First-principles data

Q: What does rev-vdW-DF2 give for ordered Mg0.4Hg0.2Cd0.4S [I-4m2] (at 1.5 GPa)?
A: The cell volume per atom is 24.4 A^3/atom.

Task: estimate the revTPSS result for ordered In0.5Sc0.5N [I-42d].
Answer: cell volume per atom 15.2 A^3/atom

Task: estimate the HSEsol result for TiNbMoCu [F-43m] (-1% biaxial strain in the (001) plane).
Answer: cell volume per atom 15.0 A^3/atom

Q: What does HSE12s give for ordered PbGe0.5Si0.5O4 [C2/m]?
A: The calculated smallest direct gap is 1.707 eV.

Task: estimate the r2SCAN result for Sc4Bi3SbSe4 [I4mm].
Answer: ρ 6.784 g/cm3, mean NN distance 2.821 Å, unit-cell parameter a 5.480 Å, cell parameter along the c axis 20.28 Å, mean bond length at the Sb site for 5-fold coordination 3.053 Å and mean bond length at the Bi site for 5-fold coordination 3.084 Å

Q: What does r2SCAN give for YNaSTe [Cmmm]?
A: The hole conductivity effective mass (directional harmonic mean) is 0.342 m_e and the maximum phonon frequency at Γ (simulation cell) is 291.4 cm⁻¹.

Q: What does PBEsol give for Tl2AlH5 [P4/mmm]?
A: The ΔE_f is 0.17 eV atom⁻¹.

Task: estimate the HSE06 result for ordered Hf0.5Ti0.5MoN [Pm].
Answer: ΔE_f -0.88 eV atom⁻¹

Q: What does r2SCAN give for BaAlGaSe4 [Ama2] (+1.5% uniaxial strain along [001])?
A: The unit-cell parameter a is 11.44 Å, the lattice constant b is 11.39 Å, the cell parameter along the c axis is 6.345 Å, the ρ is 4.416 g/cm3, the mean NN distance is 2.546 Å and the minimum distance from Ga to its nearest neighbors is 2.409 Å.

Task: estimate the WC result for TaMo5 [P2/m] (-1% uniaxial strain along [100]).
Answer: cell volume per atom 15.8 A^3/atom

Q: What does PET-OMat-S+D3(BJ) (machine-learned potential) give for BaTiP2S8 [P-3]?
A: The lowest optical-branch frequency at the BZ center (negative for an imaginary mode) is 37.31 cm⁻¹.

Q: What does M06 give for Mg3CdO4 [Pmmm]?
A: The calculated smallest direct gap is 5.210 eV.

In the lab, TiNi2Ga (Fm-3m) shows a volume of 12.71 Å³/atom (diffraction).
Task: estimate the HSE06 result for Heusler TiNi2Ga.
Answer: cell volume per atom 12.4 A^3/atom

Task: estimate the HSE06 result for SrSc2S4 [I422].
Answer: effective mass of electrons 0.82 m_e

Task: estimate the SevenNet-0 (machine-learned potential) result for CrAlGa3 [R-3m] (remark: doubtful: the cell and its end members may not have kept one structure).
Answer: CrGa4–CrAl4 mixing energy (Im-3m endmembers as reference) -7.374 meV atom⁻¹

Q: What does WC give for VNi [Cmmm] (on the lattice of VRh)?
A: The D(E) averaged from about 0.2 eV below to about 0.2 eV above E_F is 1.644 states/eV per atom and the average Fermi velocity is 1.772 10⁵ m/s.